Simulation summary

Within r2SCAN, monoclinic Y4CoPtPd [P2/m] is found to have a D(E) averaged from about 0.4 eV below to about 0.4 eV above EF of 0.619 states/eV per atom, a Voigt–Reuss–Hill shear modulus of 32.31 GPa, an aggregate Young's modulus Y (VRH) of 86.01 GPa, a ν (Hill average) of 0.331, a polycrystalline longitudinal sound velocity of 4.137 km/s and a shear sound speed (polycrystalline) of 2.079 km/s.
Within GW (G0W0 from HSE06), monoclinic C2H6Zn [P21/c] is found to have a calculated band gap of 7.1 eV.
Within PET-OMat-S (machine-learned potential), In3Al2N3As2 [Cm] is found to have an atomic volume of 18 Å³/atom.
Within PBEsol, rhombohedral K2InBiBr6 [R3] (remark: without LO-TO splitting) is found to have a top zone-centre optical mode of 146 cm^-1.
monoclinic ordered Ba1.5Sr0.5MgSi2O7 [Cm] (ε_[010] = +2%, uniaxial) was studied in HSE06, where its atomic volume equals 15 Å³/atom.
Within HSE06, orthorhombic Ba2SrY3Ag3Ga3 [Imm2] is found to have an atomic volume of 28 Å³/atom.
In experiments on LaMn7O12 (C2/m), the net moment is 0.2 μB/atom (a remanent moment, at a low temperature, by magnetisation measurements, on a polycrystal). Within HSE06, LaMn7O12 [Im-3] (at 6 GPa) is found to have a total magnetic moment per atom of 1.4 μB per atom.
tetragonal CuAl3P2S2 [P-4m2] was studied in MACE-MPA-0 (machine-learned potential), where its elastic modulus C44 equals 45.01 GPa, its ν (Hill average) equals 0.322, its polycrystalline longitudinal sound velocity equals 6.741 km/s, its shear sound speed (polycrystalline) equals 3.454 km/s and its θD from elastic constants equals 425.4 K.